YbNaCs2I6 in Fm-3m, no. 225 / HSE / volume 45.9 Å^3/atom
InSn3 in I-42d / SevenNet-0 (machine-learned potential) / volume 28.8 Å^3/atom
ZrAu2K2Te4 in C222, no. 21, C222-type order, 100% pairs of dissimilar atoms / r²SCAN / volume 33.0 Å^3/atom
Sn2PdCa in Cmcm, no. 63, at 6 gigapascals / PET-OMat-S (machine-learned potential) / volume 21.8 Å^3/atom
GaIn4As3Sb2 in Imm2, no. 44, +2.25% biaxial strain parallel to (010) / PET-OMat-S (machine-learned potential) / volume 25.9 Å^3/atom
Zn2Mg2S3Te in R3m, no. 160 / MACE-MPA-0+D3(BJ) (machine-learned potential) / volume 23.1 Å^3/atom
AlSb in R-3m, no. 166, at 4 gigapascals / GGA-PBEsol / volume 21.0 Å^3/atom; vs experiment: AlSb (F-43m) at ambient pressure: volume 28.86 Å³/atom (diffraction)
nitronium nitrate (N2O5) / r²SCAN+D3(BJ) / volume 11.3 Å^3/atom; vs experiment: volume 11.89 Å³/atom (diffraction)
Sn2AlPt9 in P4/mmm, no. 123 / MACE-MPA-0 (machine-learned potential) / volume 16.2 Å^3/atom
MnRaSeO6 in P312, no. 149, at 6 gigapascals / r²SCAN / volume 13.5 Å^3/atom
Sc4Pt3Zn in P4/mmm, -0.8% biaxial strain in the (001) plane / SG4 / volume 17.3 Å^3/atom
Mo2Cr3C2 in C2/m / SevenNet-l3i5 (machine-learned potential) / volume 10.6 Å^3/atom
Ga3AlAu4O8 in P1, no. 1 / r²SCAN / volume 14.6 Å^3/atom
AlAgS2 in Ama2, no. 40 / B1WC / volume 20.8 Å^3/atom; vs experiment: AlAgS2 (P3m1): volume 18.14 Å³/atom (diffraction)
InMgPd8Pt2Ge2 in I4/mmm, no. 139 / SevenNet-l3i5 (machine-learned potential) / volume 16.5 Å^3/atom
Sn5Mg2S5Se2 in R3m, no. 160, -1.6% biaxial strain parallel to (10-10) / GGA-PBEsol / volume 22.4 Å^3/atom
In2Au3Pd2Ni2 in P1, no. 1, atomic ordering with P1 symmetry / MACE-MPA-0 (machine-learned potential) / volume 16.3 Å^3/atom
MgNa2SnSe4 in I-4 / r²SCAN / volume 29.4 Å^3/atom
MnP-type ZrTe, at 1 gigapascals / GGA-PBEsol / volume 23.5 Å^3/atom; vs experiment: ZrTe (Pnma) at ambient pressure: volume 24.20 Å³/atom (293 K, diffraction)
Ba2FePbO6 in Fm-3m, at 12 GPa / GGA-PBEsol (remark: not the ground state) / volume 12.7 Å^3/atom
Cd6SnS3Se4 in Cm, +2% biaxial strain in the (001) plane / GGA-PBEsol / volume 22.2 Å^3/atom
Ta2Nb2S5Se3 in P3m1, no. 156, at 3 gigapascals / r²SCAN+D3(BJ) / volume 19.1 Å^3/atom
simple cubic Si, +2.25% biaxial strain parallel to (001) / GGA-PBEsol (remark: doubtful: the k-mesh, or the interpolation on it, may be too coarse) / volume 16.6 Å^3/atom; vs experiment: unstrained Si (Fd-3m): volume 20.02 Å³/atom (diffraction)
Zn4Co3Fe in P4/mmm, no. 123, -3% biaxial strain parallel to (001) / SevenNet-0 (machine-learned potential) / volume 12.0 Å^3/atom
LaKS2 in R-3m, no. 166 / CHGNet 0.3.0 (machine-learned potential) / volume 29.5 Å^3/atom; vs experiment: volume 28.79 Å³/atom (300 K, diffraction)
In2Cd2AuRh in P4/mmm, no. 123 / HSE / volume 22.4 Å^3/atom
AlNiPtMn in F-43m, no. 216, at 4 gigapascals / MACE-MPA-0 (machine-learned potential) / volume 13.3 Å^3/atom
RbTe in P-62m, no. 189, at 0.5 gigapascals / HSE / volume 46.6 Å^3/atom
SnAgCu in R-3m, no. 166 / GGA-PBEsol / volume 18.8 Å^3/atom
SnSiC4N8 in P-43m, no. 215 / GGA-PBEsol / volume 24.4 Å^3/atom
Sr3SnH2 in Cmcm / HSE / volume 27.1 Å^3/atom
As4Se3 in R-3m / rev-vdW-DF2 / volume 22.7 Å^3/atom